First-principles data

* NiAl5 (C2/m, No. 12): EAM (force field) (remark: without LO-TO splitting) ω_max(Γ) 389 1/cm
* SbSeI (Pnma, No. 62), ε_biax = -2.4% in the (100) plane: PBE+D3(BJ) theoretical band-gap energy 1.31 eV [lab value: unstrained SbSeI (SbSI type, Pnma): band gap = 1.61 eV]
* MgLa2VO6 (R-3, No. 148): DFT (r2SCAN) theoretical Eg sampled on the k-grid (possibly larger than the full-zone gap, set to 0 when less than 0.1 eV) 0.61 eV
* SiZrCN (P4/mmm, No. 123): DFT (r2SCAN) incompressibility 211 GPa
* SnSSe, freestanding sheet, ε_biax = +0.8% in plane: PET-MAD-S 1.6 (machine-learned potential) lowest Γ-point phonon frequency excluding acoustic modes (imaginary reported as negative) 132.7 1/cm
* Ta2W2CN3 (Imm2, No. 44), under uniaxial strain of +1.2% in the [100] direction: SCAN mean density of states in a window of roughly ±0.2 eV centred on EF 0.236 states/eV per atom
* Sr2RuPbO6 (I4/m, No. 87): DFT-PBE formation energy -1.73 eV per atom
* GaAl2N3 (Cmc21), +3% shear strain between [010] and [100]: PBE0@PBE theoretical band-gap energy 5.41 eV [lab value: GaAl2N3 (alloy, P63mc): band gap = 4.87 eV (film, optical transmittance and reflectance)]
* ordered Ge0.5Si0.5O2 (Cmmm, No. 65), under uniaxial strain of +1% in the [100] direction: DFT-PBEsol average volume per atom 8.8 Å3/atom
* Li8TiGeO8 (Amm2, No. 38): DFT-PBE mass density 2.800 g/cm^3, mean nearest-neighbour (NN) spacing 1.877 Å, a 6.142 Å, length of lattice vector b 7.912 Å, unit-cell parameter c 7.422 Å, mean Ti-site bond distance (CN = 4) 1.838 Å
* SnGa4Se7 (Pc, No. 7), +1% strain along [001], no Poisson relaxation: DFT (r2SCAN) theoretical band-gap energy 2.06 eV [lab value: unstrained SnGa4Se7 (Pc): band gap = 2.55 eV]
* BaSrZr2O6 (Amm2, No. 38), under uniaxial strain of +1.2% in the [001] direction: DFT-PBEsol average volume per atom 14.5 Å3/atom